Computed values

| Compound | Space group | System | Functional | Average volume per atom [Å3/atom] | observed |
|---|---|---|---|---|---|
| SnAu₁₁Ba | No. 12 | - | r²SCAN | 20 | - |
| AgZn3 | R-3m | - | r²SCAN | 15 | - |
| CuPt-ordered Ga₀.₅Al₀.₅As | - | - | HSE06 | 23 | - |
| AgTl₂ICl₂ | No. 65 | - | r²SCAN | 30 | - |
| Hf7TiO16 | P-4m2 | - | r²SCAN | 11 | - |
| Cu₁₁Y₆O₂₄ | No. 2 | - | r2SCAN+U | 11 | - |
| Nb₃Er₃Sr₄Ba₂O₁₈ | No. 147 | spin-unpolarized | r2SCAN+rVV10 | 14 | - |
| Mg₂Hf₂C₃N₈ | No. 166 | - | r²SCAN | 12 | - |
| SiC | No. 148 | - | r²SCAN | 14 | SiC (R3m): volume = 10.33 Å³/atom (diffraction) |
| NbAu₃Te₄ | No. 42 | - | r2SCAN+rVV10 | 29 | - |
| NiCo | No. 141 | - | r²SCAN | 11 | - |
| AlAu₅Sc₂ | No. 123 | - | r²SCAN | 18 | - |
| monoclinic GaInO₃ | - | - | r²SCAN | 12 | GaInO3 (P63/mmc): volume = 11.42 Å³/atom (diffraction) |
| Cu₃YO₆ | No. 15 | - | r2SCAN+U | 13 | - |
| ZnIr₂Os₂Ti₂Si | No. 166 | - | r²SCAN | 14 | - |
| ordered Cd₀.₅Zn₀.₅As₀.₅P₀.₅ | No. 19 | - | r²SCAN | 20 | - |